Simulation summary

MgInAlO4 (R3m), Sn substituting for Al, 1 in 4; PET-OMat-S+D3(BJ) (machine-learned potential); ΔE_sub 4.96 eV
YCdInO₄ (R3m), neutral In-site vacancy (V_{In}), 28-site supercell; PBE; net spin magnetic moment per cell 3.001 μB; maximum local spin moment 0.404 μB
In₂TeSe (Cm); HSE06@PBE; computed minimum vertical band gap 0.861 eV
Hf₂VCN₂ (Imm2), (010) facet, t_film = 8.9 Å; r2SCAN+rVV10 (remark: not the ground state; doubtful); work function Φ 2.91 eV
cubic perovskite KMgH₃, neutral Mg-site vacancy (V_{Mg}), 40-site supercell; PBE+D3 (remark: doubtful: the moment doesn't fit the electron count, so bands are partly filled on this k-mesh); net spin magnetic moment per cell 0.893 μB; maximum local spin moment 0.068 μB
Al4PSb3 (Pmm2), Si substituting for P, under +2% of biaxial strain in the (001) plane, 1 in 4; PBEsol; ΔE_sub 1.61 eV
GaAlAs₂ (P1), S atom occupying an As lattice site (S_{As}) (site 4 of 4), 1/16 substitution; PBEsol; ΔE_sub 0.13 eV
Sn3SiO8 (Cmmm), neutral O vacancy (next to 3 Sn), 24-atom cell; HSE06@PBE; computed largest gap near E_F 2.300 eV; computed electronic gap between occupied and empty levels 2.300 eV
Ti2CGe MAX phase (P63/mmc); optB86b-vdW; D(E) averaged from about 0.4 eV below to about 0.4 eV above E_F 0.425 states/eV per atom
L12 ScAl3 (Pm-3m), Ti substituting for Sc, 25% Ti; PBEsol; D(E) averaged from about 0.4 eV below to about 0.4 eV above E_F 0.331 states/eV per atom
HgZn₂SeTe₂ (Cm), neutral Hg on the Se site (Hg_{Se}), biaxially strained by +4.5% in the (101̄0) plane (ordered-cell indices), supercell of 24 atoms; PBEsol; computed largest gap near E_F 0.257 eV; computed electronic gap between occupied and empty levels 0.257 eV
ScAlTa₂O₈ (Imm2), F atom occupying an O lattice site (F_{O}) (site 1 of 4), 1/24 substitution; PBE; ΔE_sub 0.84 eV
WC-type NbN, (112̄0) facet, t_film = 10.2 Å; rev-vdW-DF2; computed electronic band gap 0.00 eV [measured: bulk NbN (Fm-3m): band gap = 0 eV (a metal, no gap)]
MoN (I4/mmm), (101) facet, t_film = 8.3 Å; PBE; D(E) averaged from about 0.2 eV below to about 0.2 eV above E_F 0.687 states/eV per atom
beta-Si₃N₄, neutral Si-site vacancy (V_{Si}), 42-atom host supercell, N-rich regime; PBE+D3(BJ) (remark: doubtful: it includes the strain energy of another functional's geometry); formation energy 8.97 eV
InGaAsBi (R3m), (112̄0) facet, t_film = 8.8 Å; r²SCAN (remark: doubtful: it includes the strain energy of another functional's geometry); γ_surf 0.44 J/m²
MgZnO2 (I212121), Ga substituting for Zn, under -1% of biaxial strain in the (100) plane, 1 in 8; PBEsol; lattice parameter a 4.497 Å; cell length b 4.645 Å; c 9.100 Å; mean dopant-site bond length (CN = 4) 1.893 Å; relative change in volume per atom 0.753 %
GaAl₂P₃ (P3m1), (112̄0) facet, t_film = 3.8 Å; PBEsol; ionization potential 5.79 eV
SnO₂ (Cmmm), neutral Sn-site vacancy (V_{Sn}) (site 2 of 2), O-rich chemical potentials, 24 atoms per supercell, biaxial ε_∥ = -2.4% in (110); LDA (remark: doubtful: it includes the strain energy of another functional's geometry); formation energy 7.21 eV
VRh₂Sn (I4/mmm), (100) facet, t_film = 6.0 Å; PBEsol; magnetic moment 0.37 μB per atom
InAl₅ (C2/m); PBE; lattice parameter a 5.113 Å; cell length b 8.897 Å; c 5.077 Å; ρ_calc 3.764 g/cm3; average nearest-neighbor distance ⟨d_NN⟩ 2.891 Å; interaxial angle β in the conventional cell 107.4 degrees
CdGeO₃ (R3̄c), Sb atom occupying a Ge lattice site (Sb_{Ge}), 1/8 substitution; PBEsol; computed largest gap near E_F 0.714 eV; computed electronic gap between occupied and empty levels 0.000 eV
GeBiSbTe₄, neutral Te-site vacancy (V_{Te}) (next to 3 Bi and 3 Ge) in a sheet, 28-atom supercell, referenced to the pure elements; PET-OMAD-S (machine-learned potential); formation energy 1.44 eV
TiSb₂ (I4/mcm), Zr atom occupying a Ti lattice site (Zr_{Ti}), 1/8 substitution; PBEsol; D(E) averaged from about 0.4 eV below to about 0.4 eV above E_F 0.422 states/eV per atom
CdHg₂SeTe₂ (P3m1), (112̄0) facet, t_film = 9.2 Å; LDA; ionization potential 5.30 eV
rutile VO2 (P42/mnm); PBE; lattice parameter a 4.586 Å; c 2.839 Å; ρ_calc 4.612 g/cm3; average nearest-neighbor distance ⟨d_NN⟩ 1.923 Å; minimum nearest-neighbour distance 1.923 Å [measured: a = 4.551, c = 2.851 Å (rutile, 346 K), density = 4.67 g/cm³ (rutile)]
TaPbPCl (P3m1), 2D slab, 3 layers thick; LDA (remark: doubtful); work function Φ 4.15 eV
NiCu₂Al (P3m1); EAM (force field); arithmetic mean of the Voigt and Reuss shear moduli 27.76 GPa; Hill-averaged Young's modulus 73.88 GPa; elastic constant C11 105.6 GPa; elastic constant C12 61.36 GPa; elastic constant C13 41.79 GPa; elastic constant C33 157.6 GPa
C49 TiSi₂, (001) facet, t_film = 5.3 Å; PBEsol; γ_surf 1.94 J/m²
SiC (Ama2), (100) facet, t_film = 5.7 Å; PBEsol; work function Φ 4.63 eV [measured: SiC (4H, P63mc): work function = 4.5 eV]
In₂GaAlN₄ (P3m1), (112̄0) facet, t_film = 6.7 Å; HSE06@PBE; E_vac − E_CBM 4.31 eV
TaW, (010) surface slab, slab thickness ca. 12 Å, Miller indices {110} in the underlying cubic lattice, Nb substitution at the outermost Ta positions; PBE; average nearest-neighbor distance ⟨d_NN⟩ 2.758 Å; separation of the outermost nuclei along the surface normal 9.268 Å; distance from a substituent to the closest unsubstituted atom of the slab 2.801 Å